When Co3 Pd1 [P-6m2, no. 187] is calculated with PET-OMat-S (machine-learned potential), the ΔHf is 0.1 eV per atom.
We ran DFT-PBEsol on Si4 Ta1 Ti1 [Amm2, no. 38] (biaxially strained by +1.5% in the (001) plane) and found that its volume per atom is 14 Å3/atom.
When Cd3 Se1 Te2 [P3m1, no. 156] (-1.2% uniaxial deformation along [0001]) is calculated with DFT (LDA) (remark: without LO-TO splitting), the highest phonon wavenumber at q = 0 (without LO–TO splitting) is 189 cm⁻¹.
We ran MACE-MPA-0 (machine-learned potential) on Na4MnN2S [P4/mmm] and found that its ΔHf is -0.3 eV per atom.
When C1 N2 Nb1 Ti2 [Amm2, no. 38] is calculated with DFT-r2SCAN, the volume per atom is 10 Å3/atom.
When Ga4 N6 Sc1 Y1 [Cm, no. 8] (biaxially strained by -2.4% in the (001) plane) is calculated with rev-vdW-DF2, the electron effective mass m* is 0.42 m_e.
We ran PET-OMat-S (machine-learned potential) on Co1 O2 S1 Sr1 [P4/mmm, no. 123] and found that its volume per atom is 15 Å3/atom.
We ran DFT (LDA) on Ag1 C1 Zr2 [P63/mmc, no. 194] and found that its density of states within about 0.2 eV of the Fermi energy is 0.847 states/eV per atom.
We ran PBE0@PBE on a sheet of HfSe2 and found that its theoretical band-gap energy is 1.9 eV.
When Ge1 Ni3 Pt1 Si3 [Pm, no. 6] (biaxially strained by +4.5% in the (010) plane) is calculated with DFT-PBEsol, the volume per atom is 13 Å3/atom.
When Nb1 O4 Zr1 [P4/mmm, no. 123] (sheared by +1.12% between the [110] and [001] axes) is calculated with optB88-vdW, the density of states within about 0.2 eV of the Fermi energy is 0.725 states/eV per atom.
When Cu3 Sn1 [P63/mmc, no. 194] is calculated with DFT (LDA), the volume per atom is 13 Å3/atom. In the lab, Cu3 Sn1 (Cmcm) shows a volume of 14.29 Å³/atom (293 K, diffraction).